Crystal; Symmetry; System; Method; Remark; Result; experiment
Mg2Pb2SnS5; R3m; neutral Pb vacancy (site 1 of 2), 30-atom cell; SOGGA; -; "calculated widest gap in the density of states around EF 1.086 eV; calculated E_gap (HOMO-LUMO) 1.086 eV"; -
cubic Y2NiZn; Fm-3m; -; HSE06; -; "average DOS within approximately ±0.4 eV of the Fermi level 0.525 states/eV per atom; Hill shear modulus 33.24 GPa; E_VRH 86.59 GPa; C11 122.7 GPa; C12 48.22 GPa; C44 30.81 GPa"; -
monoclinic AgZn4(100) surface; C2/m; film 11.8 angstroms in thickness; HSE06; doubtful: it includes the strain energy of another functional's geometry; E_surf 0.67 J/m2; -
tetragonal CaNi4Ge6; I-42m; -; PBEsol; -; "average DOS within approximately ±0.4 eV of the Fermi level 0.461 states/eV per atom; Hill shear modulus 44.29 GPa; E_VRH 117.8 GPa; C11 179.6 GPa; C12 78.15 GPa; C13 80.92 GPa"; -
monoclinic LuBiO4(010) surface; P2/c; film 10.8 angstroms in thickness; r2SCAN; doubtful: the cells may differ in a second way, such as a distortion that only some of them made, so their differences needn't come from the stated change; E_surf 1.27 J/m2; -
tetragonal TiPt8(100) surface; I4/mmm; film 16.6 angstroms in thickness; r2SCAN; -; vacuum work function 5.21 eV; -
orthorhombic MnWO4; Cmcm; -; optPBE-vdW; not the ground state; largest on-site spin moment 4.466 μB; MnWO4 (wolframite, monoclinic P2/c): ordered moment 4.5 μB (for Mn, 9 K, neutron diffraction)
MgBiS2Br; -; (100) slab, roughly 13 angstroms thick, using the ordered phase's crystallographic axes; HISS; -; ionization potential 5.93 eV; -
monoclinic AgPd7; C2/m; -; EAM (force field); -; mean atomic volume 15.0 Å³ per atom; -
tetragonal NbMo4(100) surface; I4/m; film 10.6 angstroms in thickness; PBEsol; -; vacuum work function 4.26 eV; -
monoclinic Pd7Au2; C2/m; -; EAM (force field); -; compression modulus 183 GPa; -
monoclinic CaMgAuAl(001) surface; C2/m; film 22.7 angstroms in thickness; optPBE-vdW; doubtful: it includes the strain energy of another functional's geometry; E_surf 0.98 J/m2; -
orthorhombic BaSrLa2V2O8; Amm2; -; r2SCAN; doubtful: the cell and its end members may not have kept one structure; mixing energy relative to SrLaVO4 and BaLaVO4 in the Cmcm structure 3.956 meV/atom; -
orthorhombic Hf2TiNbSi8; C222; substitutional Sc on the Hf site (Sc_Hf), sublattice concentration 1/8; HSE06; -; substitution energy 0.45 eV; -
tetragonal TaRh4Al5; P4/mmm; substitutional Zn on the Al site (Zn_Al) (site 1 of 3), sublattice concentration 1/20; PET-OMat-S (machine-learned potential); -; substitution energy 0.96 eV; -
monoclinic AsPSe3; C2/m; -; PBEsol+D3(BJ); -; calculated VBM–CBM gap 0.60 eV; -